{"compound": "monoclinic ordered Ga₁.₅Al₀.₅O₃", "space_group": "Cm, No. 8", "system": "uniaxial strain ∥ [010]: +1.6%", "method": "PBEsol+D3", "remark": "doubtful", "orientationally averaged effective hole mass (harmonic average) [m_0]": 3.711}
{"compound": "trigonal GaIn₂AsSb₂", "space_group": "P3m1, No. 156", "method": "PBE", "bulk modulus B [GPa]": 42}
{"compound": "NaFeAs", "space_group": "P4/nmm", "system": "-2% biaxial strain in the (001) plane", "method": "PBE", "magnetic moment [μB per atom]": 0.00}
{"compound": "orthorhombic NbTiHf₂N₄", "space_group": "Pmmm, No. 47", "method": "revTPSS", "remark": "doubtful: it includes the strain energy of another functional's geometry", "formation energy from the elements [eV/atom]": -1.65}
{"compound": "Cd2TeSe", "space_group": "P4mm", "method": "rVV10", "mass density [g cm⁻³]": 6.302, "mean nearest-neighbour distance [angstrom]": 2.799, "unit-cell edge length a [angstrom]": 4.065, "lattice constant c [angstrom]": 6.880, "average distance from the Cd site to its 3 nearest neighbors [angstrom]": 2.899}
{"compound": "tetragonal Cu₆Gd₂As₅", "space_group": "I4/mmm, No. 139", "method": "PBE+U", "largest local spin magnetic moment μ_spin [μB]": 6.920}
{"compound": "tetragonal PtSe", "space_group": "P4₂/mmc, No. 131", "method": "LDA", "mean atomic volume [Å3/atom]": 21.0}
{"compound": "ZrPt2Se6", "space_group": "P-3m1", "system": "+2.4% biaxial strain in the (0001) plane", "method": "r²SCAN+rVV10", "N(E) within ~0.2 eV of E_F [states/eV per atom]": 0.144}
{"compound": "rhombohedral InScO₃", "space_group": "R3c, No. 161", "system": "under biaxial strain of -1% in the (10-10) plane", "method": "MACE-MPA-0 (machine-learned potential)", "strain energy E_s [meV atom⁻¹]": 2.026, "direction-averaged in-plane stress σ_ip (positive for tension) [GPa]": -2.587}
{"compound": "ZrHfN2", "space_group": "P4/mmm", "method": "optB88-vdW", "bulk modulus B [GPa]": 252}
{"compound": "monoclinic ordered Cs₀.₅Na₀.₅GeBr₃", "space_group": "Pm, No. 6", "method": "r²SCAN+D3(BJ)", "remark": "doubtful: it includes the strain energy of another functional's geometry", "formation energy from the elements [eV/atom]": -1.29}
{"compound": "NbVN2", "space_group": "P-62m", "method": "PBEsol", "N(E) within ~0.4 eV of E_F [states/eV per atom]": 0.175, "Hill-averaged shear modulus G_H [GPa]": 230.4, "E_Hill [GPa]": 564.8, "ω_max(Γ) of the simulation cell [cm-1]": 704.1, "relative energy E_rel (reference: P-6 ordering) [meV atom⁻¹]": -7.608}
{"compound": "hexagonal SnCu", "space_group": "P6₃/mmc, No. 194", "system": "in the unit cell of AuSn", "method": "MS2", "N(E) within ~0.2 eV of E_F [states/eV per atom]": 0.406, "Fermi velocity averaged over the Fermi surface [10⁵ m/s]": 10.32}
{"compound": "tetragonal NaTlCl₂", "space_group": "P4/mmm, No. 123", "method": "revPBE", "mean atomic volume [Å3/atom]": 27.4}
{"compound": "rhombohedral NbLi₂SbO₆", "space_group": "R3, No. 146", "method": "PBE", "mean atomic volume [Å3/atom]": 11.7}
{"compound": "W", "space_group": "Im-3m", "method": "PET-OMat-S (machine-learned potential)", "Hill-averaged shear modulus G_H [GPa]": 142.0, "E_Hill [GPa]": 366.9, "C11 [GPa]": 491.6, "C12 [GPa]": 194.5, "C44 [GPa]": 137.8, "polycrystalline Poisson's ratio ν (Hill average)": 0.292, "observed": "shear modulus = 160 GPa (298 K, annealed), Young's modulus = 400 GPa (bcc), C11 = 501 GPa (bcc, single crystal, 298 K), C12 = 198 GPa (cubic, single crystal, 293 K), C44 = 160 GPa (bcc), Poisson's ratio = 0.28 (polycrystal, 295 K)"}
{"compound": "rhombohedral SnNb₃Zr₃Sb", "space_group": "R3, No. 146", "method": "PBE", "calculated bandgap energy [eV]": 0.00}
{"compound": "CsCl-type RuSi", "space_group": "Pm-3m", "system": "+1.5% biaxial strain in the (110) plane", "method": "PET-MAD-S 1.6 (machine-learned potential)", "remark": "without LO-TO splitting", "highest Γ-point phonon frequency [cm-1]": 258}
{"compound": "trigonal AlNi₂Ag", "space_group": "P3m1, No. 156", "method": "r2SCAN", "calculated bandgap energy [eV]": 0.00}
{"compound": "Cu4S2SeTe", "space_group": "P3m1", "method": "SCAN", "N(E) within ~0.2 eV of E_F [states/eV per atom]": 0.681}
{"compound": "Ta2NbSi6", "space_group": "C222", "system": "-1.5% biaxial strain in the (001) plane", "method": "CHGNet 0.3.0 (machine-learned potential)", "mean atomic volume [Å3/atom]": 14.5}
{"compound": "dyscrasite (Ag₃Sb)", "space_group": "Pmm2, No. 25", "system": "uniaxial strain ∥ [100]: +1.6%", "method": "LDA", "N(E) within ~0.2 eV of E_F [states/eV per atom]": 0.267, "Fermi velocity averaged over the Fermi surface [10⁵ m/s]": 9.439, "strain energy E_s [meV atom⁻¹]": 1.085, "stress along the uniaxial loading direction (positive for tension) [GPa]": 0.949}
{"compound": "monoclinic NiCoGeSi", "space_group": "Pm, No. 6", "system": "+6.75% [001]/[010] shear strain", "method": "LDA", "N(E) within ~0.2 eV of E_F [states/eV per atom]": 0.383}
{"compound": "BiSbSe3", "space_group": "R3m", "system": "at 8 GPa", "method": "WC", "N(E) within ~0.2 eV of E_F [states/eV per atom]": 0.226}
{"compound": "LaLuO3", "space_group": "P3m1", "method": "HSE03", "calculated bandgap energy [eV]": 5.45, "observed": "LaLuO3 (perovskite, Pnma): optical gap = 5.6 eV"}
{"compound": "InGa3N4", "space_group": "Pm", "system": "-2% uniaxial strain along [010]", "method": "LDA", "electron effective mass [m_0]": 0.10}
{"compound": "PdNi3", "space_group": "Cmmm", "method": "PBE", "unit-cell edge length a [angstrom]": 5.149, "unit-cell edge length b [angstrom]": 7.208, "lattice constant c [angstrom]": 2.619, "mass density [g cm⁻³]": 9.652, "mean nearest-neighbour distance [angstrom]": 2.573}
{"compound": "Ti2CGe MAX phase", "space_group": "P63/mmc", "system": "+2% uniaxial strain along [0001]", "method": "PBEsol", "strain energy E_s [meV atom⁻¹]": 3.443, "stress along the uniaxial loading direction (positive for tension) [GPa]": 4.894}
{"compound": "paraelectric LN", "system": "under biaxial strain of +3% in the (0001) plane", "method": "PBEsol", "unit-cell edge length a [angstrom]": 5.335, "lattice constant c [angstrom]": 13.36, "mass density [g cm⁻³]": 4.473, "mean nearest-neighbour distance [angstrom]": 2.007, "minimum first-shell distance around Li [angstrom]": 2.078, "longest center-to-vertex distance in the Li coordination polyhedron [angstrom]": 2.078, "observed": "unstrained LiNbO3 (R-3c): a = 5.138, c = 13.499 Å (diffraction); unstrained LiNbO3 (trigonal, R3c): density = 4.64 g/cm³ (X-ray density)"}
{"compound": "Sn6CSi3", "space_group": "Cm", "method": "LAK", "N(E) within ~0.2 eV of E_F [states/eV per atom]": 0.128}
{"compound": "trigonal Ge₇Si₅", "space_group": "P3m1, No. 156", "method": "GFN1-xTB (tight binding)", "mean atomic volume [Å3/atom]": 23.3}
{"compound": "monoclinic Ga₂B₃N₃P₂", "space_group": "Cm, No. 8", "system": "at a pressure of 15 GPa", "method": "GLLB-SC", "calculated bandgap energy [eV]": 1.57}